Computed values

ZrTiSi in P-62m was studied in DFT-PBE, where its calculated electronic band gap equals 0.00 eV.
Al1 Cl1 O1 in No. 87 was studied in DFT-HSE06, where its calculated electronic band gap equals 5.96 eV.
Within DFT-HSE06, S4 Se2 Ti1 Zr2 in No. 164 is found to have a calculated electronic band gap of 0.44 eV.
Within DD-r2SCANH with spin-orbit coupling, La1 Na1 Se2 in No. 166 is found to have a calculated electronic band gap of 3.33 eV.
Within r2SCAN+rVV10, Au3 Bi2 Cs1 Na2 in No. 166 is found to have a calculated electronic band gap of 0.15 eV.
Within DFT-r2SCAN, F2 Gd2 N1 in No. 164 is found to have a calculated electronic band gap of 0.00 eV.
Ba2 Sn1 in No. 194 was studied in DFT-r2SCAN, where its calculated electronic band gap equals 0.00 eV.
Within DFT-HSE06, SrSn2As2 in R-3m is found to have a calculated electronic band gap of 0.00 eV.
Be1 O4 P1 Rb1 in No. 216 was studied in DFT-HSE06, where its calculated electronic band gap equals 7.00 eV.
NaLi4Mg(BO3)(CO3)2 in Pm (no spin) was studied in DFT-HSE06, where its calculated electronic band gap equals 6.13 eV.
Cd1 Mg1 S2 in No. 198 was studied in DFT-HSE06, where its calculated electronic band gap equals 2.39 eV.
Br2 Nb1 Re1 S2 in No. 44 was studied in DFT-HSE06, where its calculated electronic band gap equals 0.94 eV.
Li4 N4 Ti1 Zr1 in No. 8 was studied in DFT-HSE06, where its calculated electronic band gap equals 2.50 eV.
Cl9 Nb2 S4 Tl5 in No. 71 was studied in DFT-HSE06, where its calculated electronic band gap equals 2.42 eV.
Within DFT-r2SCAN, LiVO3 in C2/c is found to have a calculated electronic band gap of 2.77 eV. As measured, it has a band gap of 3.1 eV (powder, 295 K, diffuse reflectance).
Be2 P2 Sr1 in No. 164 was studied in DFT-HSE06, where its calculated electronic band gap equals 1.23 eV.